First-principles data

evGW@r2SCAN run on monoclinic HfO2 (P21/c), +1.12% shear strain between [001] and [010] finished: theoretical smallest direct gap = 6.516 eV [experiment: unstrained HfO2 (monoclinic, P21/c): smallest direct gap = 5.61 eV (powder, 300 K, diffuse reflectance)]